| Formula | Symmetry | Case | Functional | Result | experiment |
|---|---|---|---|---|---|
| CuC2NH2Br | P-1 | - | HSE06+D3(BJ) | calculated direct gap Eg,dir 2.476 eV | - |
| ZnSe | P3m1 | on the lattice of ZnS | AK13 | calculated direct gap Eg,dir 3.406 eV | unstrained ZnSe (zincblende, F-43m): band gap 2.82 eV (0 K) |
| BeZnSnPbP4 | I-4 | - | HSE06 | calculated direct gap Eg,dir 1.068 eV; direction-averaged hole mass mh (harmonic mean) 0.191 m₀ | - |
| 3R-copper aluminum oxide | - | under biaxial strain of +1.5% in the (10-10) plane, other dimensions fixed | r2SCAN-L | calculated direct gap Eg,dir 2.717 eV | - |
| SnGe3O6 | R3 | - | HSE06 | calculated direct gap Eg,dir 4.250 eV | - |
| AlGa3P4 | P3m1 | lattice fixed to that of Ga3AlAs4 | r2SCAN | calculated direct gap Eg,dir 1.448 eV | - |
| Rb2CsAs | Fm-3m | lattice fixed to that of CsK2As | SCAN+rVV10 | calculated direct gap Eg,dir 1.623 eV | - |
| AlLi3P2 | Ibam | - | PBEsol | calculated direct gap Eg,dir 1.705 eV | AlLi3P2 (orthorhombic, Cmce): band gap 2.75 eV (approximate value) |
| MgTe (magnesium telluride) | F-43m | -2% equibiaxial strain in (111) | HSE06 | calculated direct gap Eg,dir 3.264 eV | unstrained MgTe (F-43m): band gap 3.6 eV |
| PbSiO3 (lead metasilicate) | Pm-3m | - | B3PW91 | calculated direct gap Eg,dir 4.688 eV | - |
| SrLiP | P4/nmm | - | GAM | calculated direct gap Eg,dir 0.992 eV | - |
| BiTlMgCl6 | P312 | -1.2% equibiaxial strain in (11-20) | HSE06 | calculated direct gap Eg,dir 4.559 eV; strain-induced change in total energy 0.596 meV/atom; average of the two in-plane principal stresses (tension taken as positive) -0.252 GPa | - |
| Pb2TlKCl6 | R3 | - | mBEEF | calculated direct gap Eg,dir 3.611 eV | - |
| Al4As3Bi | P-43m | lattice fixed to that of Ga4As3Bi | PBEsol | calculated direct gap Eg,dir 0.291 eV | - |
| Sn2SiS2Se4 | P3m1 | 2 GPa | TASK | calculated direct gap Eg,dir 1.515 eV | - |
| Sr2OI2 | Ibam | +2% biaxial strain in the (100) plane | LDA | calculated direct gap Eg,dir 3.035 eV | - |